Computed values

crystal	space group	system	theory	atomic volume [Å³/atom]	measured
rhombohedral CuNaS	R3m, no. 160	-	HSE06+D3	18.4	-
trigonal CdMg₂Cl₆	P-31m, no. 162	-	HSE06+D3	22.5	-
ZnInAl3As4Se	Cm	-	DFT-HSE06	24.0	-
RbHf6O2(CN2)3F15	P-6m2	-	r2SCANh	15.9	-
monoclinic Ga₂CuTi₁₀Sb₅	Cm, no. 8	-	r2SCAN+rVV10	17.2	-
tetragonal PrBa₂AsS₂	I4/mmm, no. 139	-	r2SCAN+rVV10	30.8	-
monoclinic MnCaSiS₄	P2₁, no. 4	-	DFT-r2SCAN	23.5	-
Pt3TiO8	R-3m	-	optB86b-vdW	12.1	-
orthorhombic Pt₃CaO₆	Cmmm, no. 65	-	DFT-r2SCAN	11.9	-
Li8AlN	P3m1	no spin	DFT-r2SCAN	18.6	-
orthorhombic GaNi₂As	Pmc2₁, no. 26	-	DFT-r2SCAN	13.4	-
LuCu4Sc3O4Se4	P4mm	-	DFT-r2SCAN	15.0	-
monoclinic Al₄InAgTe₈	C2, no. 5	-	r2SCAN+rVV10	31.9	-
GeS2	P42/nmc	-	r2SCAN+rVV10	22.2	GeS2 (I-42d): volume = 22.88 Å³/atom (diffraction)
tetragonal AlSbO₄	I4₁md, no. 109	-	DFT-r2SCAN	10.2	-
DyCu2P2	P-3m1	-	DFT-r2SCAN	16.7	-